Calculated properties

[MACE-MPA-0 (machine-learned potential)] Cd3 Hg2 Mg1 Te6 (space group P3m1, #156): formation energy from the elements = -0.46 eV atom⁻¹
[r2SCAN] BaCa3H4N4 (space group I4mm): formation energy from the elements = -0.79 eV atom⁻¹
[r2SCAN] Ba1 O3 Zn2 (space group Immm, #71): formation energy from the elements = -2.03 eV atom⁻¹
[PBEsol+SOC] C2GeSi7 (space group R3m) (remark: doubtful: it includes the strain energy of another functional's geometry): formation energy from the elements = 0.30 eV atom⁻¹
[r2SCAN] Hg2 Pb1 Te4 Zn1 (space group P3m1, #156): formation energy from the elements = -0.27 eV atom⁻¹
[PBEsol] ordered Mg0.75Cd0.25O (space group Pmmm, #47): formation energy from the elements = -2.31 eV atom⁻¹
[OFR2] Au3 Pd1 (space group Pmm2, #25): formation energy from the elements = -0.05 eV atom⁻¹ [expt.: Au3 Pd1 (alloy, Fm-3m): formation enthalpy = -32 kJ/mol (298 K, direct reaction calorimetry)]
[LAK] AlB2-type MgB2 (space group P6/mmm, #191): formation energy from the elements = -0.15 eV atom⁻¹ [expt.: formation enthalpy = -55.66 kJ/mol, or -0.1923 eV/atom (calorimetry)]
[rev-vdW-DF2] Al2 Se3 (space group R-3m, #166): formation energy from the elements = -0.81 eV atom⁻¹ [expt.: Al2 Se3 (phase not stated): formation enthalpy = -135 kcal/mol (298 K)]
[MS2] Pd1 Pt2 Y1 (space group P4/mmm, #123): formation energy from the elements = -0.93 eV atom⁻¹
[r2SCAN] BaLi2HfSe3S (space group Cm): formation energy from the elements = -1.73 eV atom⁻¹
[PBEsol] Ge2 Pb1 Sn1 (space group Pmc2_1, #26): formation energy from the elements = 0.18 eV atom⁻¹
[PBEsol] Mg1 Ti1 Zn2 (space group Fm-3m, #225): formation energy from the elements = -0.11 eV atom⁻¹
[WC] BaSrFe2C6 (space group Fm-3m) (remark: doubtful: it includes the strain energy of another functional's geometry): formation energy from the elements = 1.36 eV atom⁻¹
[r2SCAN] antiperovskite La3CSn: formation energy from the elements = -0.64 eV atom⁻¹
[MS-B86bl] Cd3 Sn1 (space group Pm-3m, #221): formation energy from the elements = 0.05 eV atom⁻¹
[HSE06] Ag2 As2 La1 Sr1 (space group P-3m1, #164) (remark: doubtful: it includes the strain energy of another functional's geometry): formation energy from the elements = -0.90 eV atom⁻¹
[HSE06] Mn1 Sn4 (space group Im-3m, #229): formation energy from the elements = 0.11 eV atom⁻¹
[PBEsol] Mn1 P1 (space group Cmcm, #63): formation energy from the elements = -0.38 eV atom⁻¹ [expt.: Mn1 P1 (Pnma): formation enthalpy = -27 kcal/mol (298 K)]
[MACE-MPA-0 (machine-learned potential)] Co3Si (space group Fm-3m): formation energy from the elements = -0.25 eV atom⁻¹
[PBEsol] F6 K2 Ru1 Ti1 (space group Fm-3m, #225) (remark: doubtful): formation energy from the elements = -2.28 eV atom⁻¹
[r2SCAN+SOC] Ga5 N3 Sb2 (space group R3m, #160) (remark: doubtful: it includes the strain energy of another functional's geometry): formation energy from the elements = -0.20 eV atom⁻¹
[MACE-MPA-0 (machine-learned potential)] ordered BaSn0.5Ge0.5 (space group Amm2, #38): formation energy from the elements = -0.64 eV atom⁻¹
[r2SCAN] Bi1 In1 Sn1 (space group F-43m, #216): formation energy from the elements = 0.15 eV atom⁻¹